Computed values

YbPbF4 in I41/amd, No. 141 / HSE06 hybrid DFT / magnetic moment 0.00 μB/atom
Ir2CoGdB2 in Cmmm, No. 65 / r2SCAN meta-GGA (remark: metallic, and in good metals electrons carry most of the heat) / Debye mean of the sound speeds 3.57 km/s / highest sound speed in any direction 5.84 km/s / lowest sound speed in any direction 2.88 km/s / acoustic impedance of a polycrystal 77.0 MRayl / least lattice thermal conductivity at 300 K by Cahill's model 1.08 W/(m K)
IrSc3C4 in Immm, No. 71 / r2SCAN meta-GGA / calculated band gap 0.00 eV
CoPO3F in P63mc / r2SCAN+U+rVV10 / calculated band gap 3.56 eV
ZrNI in P21/c, No. 14 / HSE06 hybrid DFT / calculated least direct gap 2.48 eV
Ni4MgSr3Na8F24 in P1, No. 1 / r2SCAN meta-GGA / formation energy -3.10 eV/atom
SnPdRhLu in F-43m, No. 216 / r2SCAN meta-GGA / volume 17.9 Å³/atom
CaZrO3 in R3c / r2SCAN meta-GGA / electronic permittivity by r2SCAN 4.13
CdBiO2Cl in P21/m, No. 11 / HSE06+D3 / calculated least direct gap 4.31 eV / calculated band gap with spin-orbit coupling 4.09 eV / density 7.09 g/cm³ / energy above competing phases -17 meV/atom
Cr2Sr7O11 in I4/mmm, No. 139 / r2SCAN+U / density 5.18 g/cm³ / energy above competing phases 30 meV/atom / states at Fermi level 0.25 per eV per atom
Mo2SnBaO6 in R3m, No. 160 / r2SCAN meta-GGA / volume 13.2 Å³/atom
Li5ON in R-3m, No. 166, start: r²SCAN / G0W0 from r2SCAN / least direct gap by G0W0 from r2SCAN 4.71 eV / excess of the least direct gap over the band gap by G0W0 from r2SCAN 0.65 eV
AlFeLa2O6 in P21/c, No. 14 / r2SCAN+U / density 6.56 g/cm³ / energy above competing phases 16 meV/atom
HS2O3Cl3 in P1 / r2SCAN+D4 / density 2.06 g/cm³ / energy above competing phases 232 meV/atom
NaYHg2O4 in C2/m / r2SCAN meta-GGA / volume 16.0 Å³/atom
Sc5Y3O12 in Pm, No. 6 / r2SCAN meta-GGA / density 4.73 g/cm³ / energy above competing phases 45 meV/atom / cohesive energy 7.15 eV/atom
TlNa in P63/mmc, No. 194 / r2SCAN meta-GGA / volume 29.6 Å³/atom [experiment: TlNa (Fd-3m): volume 26.19 Å³/atom (diffraction)]
Al2Rh in Pnma, No. 62 / r2SCAN meta-GGA / density 5.98 g/cm³ / energy above competing phases 49 meV/atom / cohesive energy 5.04 eV/atom / states at Fermi level 0.27 per eV per atom
Rh3Fe2YSb3 in Imm2, No. 44, transition: Curie / PBE force theorem / Curie-Weiss temperature by the force theorem 790 K / magnon bandwidth by the force theorem 170 meV / spin-wave stiffness by the force theorem 437 meV Å²
Ga5Cu2Hf in I4/mmm, No. 139 / r2SCAN meta-GGA / volume 15.0 Å³/atom
GdKGeS4 in P21, No. 4 / r2SCAN+rVV10 (remark: the magnetic order is undecided) / largest atomic moment 6.98 μB / magnetisation 0.00 T / lead of parallel spins over the best other order 0.0 meV per magnetic atom
PbBa in Cmcm, No. 63 / r2SCAN meta-GGA / formation energy -0.79 eV/atom [experiment: formation enthalpy -150 kJ/mol]
MnZnF5 in C2/c, No. 15 / r2SCAN+U+rVV10 / density 4.06 g/cm³ / energy above competing phases 83 meV/atom
Rb3Nb2AsSe11 in Cc / r2SCAN+rVV10 / formation energy -0.87 eV/atom